According to HSE, Br₆LiRu in R3̄, rhombohedral (remark: not the ground state) has a C44 of 5.20 GPa, a maximum site-projected spin moment of 1.993 μ_B, an isotropic Poisson ratio (VRH) of 0.293, a longitudinal sound velocity v_l (polycrystalline) of 2.221 km s⁻¹, an isotropic aggregate V_S of 1.202 km s⁻¹ and a θ_D^el of 131.9 K. According to SevenNet-l3i5 (machine-learned potential), InGa3P2Sb2 in Pm (-4.5% uniaxial strain along [100], other dimensions held) has a frequency of the lowest Γ-point optical mode (negative values denote imaginary frequencies) of 33.13 cm^-1. According to PET-OMAD-S (machine-learned potential), AsK₃ in P6₃/mmc, hexagonal has a bulk modulus B_0 of 13 GPa. At the DFT-LDA level, Al₂S₄Sr in I422, tetragonal (-1.6% (110) biaxial strain) shows a calculated minimum direct energy gap of 3.574 eV. At the GGA-PBEsol level, CoSn₂ in Fm3̄m, cubic (+1% (001) biaxial strain) shows a frequency of the lowest Γ-point optical mode (negative values denote imaginary frequencies) of 137.9 cm^-1. According to HISS, Ca2Co3Au in R-3m (-2% biaxial strain in the (10-10) plane) (remark: doubtful: this method may have relaxed the cell to another structure than the given one) has a N(E) within ~0.2 eV of E_F of 0.251 states/eV per atom, a spin polarisation in the vicinity of the Fermi level of 27.68 %, a maximum site-projected spin moment of 2.004 μ_B, a strain energy of -0.906 meV/atom and an avg. in-plane stress (+ = tension) of -1.583 GPa. According to GGA-PBEsol, ordered Mg₀.₂₅Hg₀.₇₅S₀.₂₅Se₀.₅Te₀.₂₅ in Cm, monoclinic (-1.2% (100) biaxial strain) has a strain energy of 2.009 meV/atom and an avg. in-plane stress (+ = tension) of -0.929 GPa. At the r²SCAN level, Heusler GeMnRh₂ in Fm3̄m, cubic shows a calculated density of 10.07 g cm⁻³, a mean nearest-neighbour distance of 2.614 Å, a cell parameter a of 6.036 Å and a mean distance between the germanium site and the 8 closest atoms of 2.614 Å. In the lab, it shows a = 5.993 Å (L21, 298 K). At the HSE level, Ag₂BaMgSi in I4̄m2, tetragonal shows a volume of 24.1 Å³/atom. At the r²SCAN level, Ga5Al2P3Sb4 in R3m shows a formation energy of -0.31 eV atom⁻¹. At the SOGGA level, CdZn₂Zr in P4/mmm, tetragonal (with the lattice vectors of MgZrZn₂) shows a frequency of the lowest Γ-point optical mode (negative values denote imaginary frequencies) of 101.3 cm^-1. According to PBEsol on HSE06 bands+SOC, CaMoN₂ in P6₃/mmc, hexagonal has a spherically averaged electron mobility μ_n (300 K) of 164.2 cm²/(V s), a basal-plane electron mobility at 300 K of 245.6 cm²/(V s), a c-axis electron mobility at 300 K of 1.643 cm²/(V s), a direction-averaged hole drift mobility at 300 K of 812.9 cm²/(V s), a hole mobility in the ab plane at 300 K of 1075 cm²/(V s) and a hole mobility along the c axis at 300 K of 289.3 cm²/(V s). According to CHGNet 0.3.0 (machine-learned potential), FeGaO3 in P63/mmc (remark: not the ground state; without LO-TO splitting) has a highest optical phonon frequency at Γ of 610 cm^-1. According to GGA-PBEsol, Co₂HfSi₂ in I4/mmm, tetragonal (+1.5% (100) biaxial strain) has a N(E) within ~0.2 eV of E_F of 0.496 states/eV per atom, an intraband plasma frequency ω_p (isotropic average) of 4.464 eV, an orientation-averaged ρλ product of 12.25 10⁻¹⁶ Ω m², a strain energy of 6.256 meV/atom and an avg. in-plane stress (+ = tension) of 5.131 GPa. According to r²SCAN, Br₂Mg in I4̄2d, tetragonal has an ε(0) of 4.3. At the DFT-LDA level, CLaSn in P4/nmm, tetragonal shows a N(E) within ~0.2 eV of E_F of 0.619 states/eV per atom. According to MACE-MPA-0+D3(BJ) (machine-learned potential), Al3VO4Cl4 in Fmm2 (on the lattice of Sc3VO4Cl4) has a frequency of the lowest Γ-point optical mode (negative values denote imaginary frequencies) of 74.27 cm^-1. According to GGA-PBEsol, MgCd3Se2Te2 in Cmm2 has a CBM effective mass of 0.09 mₑ. At the SevenNet-l3i5 (machine-learned potential) level, Co2InGe2 in P-3m1 shows a C44 of 20.51 GPa, an isotropic Poisson ratio (VRH) of 0.389, a longitudinal sound velocity v_l (polycrystalline) of 4.249 km s⁻¹, an isotropic aggregate V_S of 1.810 km s⁻¹ and a θ_D^el of 243.4 K. At the MACE-MPA-0 (machine-learned potential) level, AsAuSr₂ in R3̄m, rhombohedral shows a modulus of rigidity (Hill average) of 12.69 GPa, a VRH-averaged elastic modulus E of 33.54 GPa, an E − E(Fm3̄m) of 54.83 meV/atom, an isotropic Poisson ratio (VRH) of 0.321, a longitudinal sound velocity v_l (polycrystalline) of 2.917 km s⁻¹ and an isotropic aggregate V_S of 1.497 km s⁻¹. At the GGA-PBEsol level, NiScSn in F4̄3m, cubic shows a room-temperature resistivity of 38.7 μΩ-cm. At the GGA-PBEsol level, ordered MgAuAl₀.₇₅Ga₀.₂₅ in P4̄3m, cubic shows a formation energy of -0.42 eV atom⁻¹. At the PET-OMAD-S+D3(BJ) (machine-learned potential) level, BiInSe3 in R3m (remark: without LO-TO splitting) shows a highest optical phonon frequency at Γ of 192 cm^-1. At the r²SCAN level, trigonal BaSi₂ in P3̄m1, trigonal (at 0.5 GPa) (remark: without LO-TO splitting) shows a highest optical phonon frequency at Γ of 409 cm^-1. Experiment gives BaSi2 (orthorhombic, Pnma) a highest zone-centre phonon of 486 cm⁻¹ (film, Raman microscopy). According to PET-MAD-S 1.6+D3(BJ) (machine-learned potential), zincblende GaSb in F4̄3m, cubic has a volume of 28.4 Å³/atom. According to mBEEF, Pb2BiNbO6 in P4/mmm has a volume of 15.3 Å³/atom. According to GGA-PBEsol, CrF₆Ni in R3̄, rhombohedral (remark: not the ground state) has a frequency of the lowest Γ-point optical mode (negative values denote imaginary frequencies) of 134.0 cm^-1. At the HSE level, AgSn2 in P63/mmc (on the lattice of AgIn2) shows a N(E) within ~0.2 eV of E_F of 0.364 states/eV per atom. At the GGA-PBEsol level, Cd₆S₃Se₂Te in R3m, rhombohedral (remark: without LO-TO splitting) shows a highest optical phonon frequency at Γ of 288 cm^-1. According to HSE, Co₂NiTi in P4/mmm, tetragonal (remark: doubtful) has a N(E) within ~0.2 eV of E_F of 0.233 states/eV per atom, a spin polarisation in the vicinity of the Fermi level of -76.68 % and a maximum site-projected spin moment of 1.622 μ_B. According to SevenNet-l3i5 (machine-learned potential), Ag₂KRbTe₄Zr in P2, monoclinic has a frequency of the lowest Γ-point optical mode (negative values denote imaginary frequencies) of 25.13 cm^-1. According to GGA-PBEsol, GaMo₂Ti in P4/mmm, tetragonal (remark: without LO-TO splitting) has a highest optical phonon frequency at Γ of 318 cm^-1.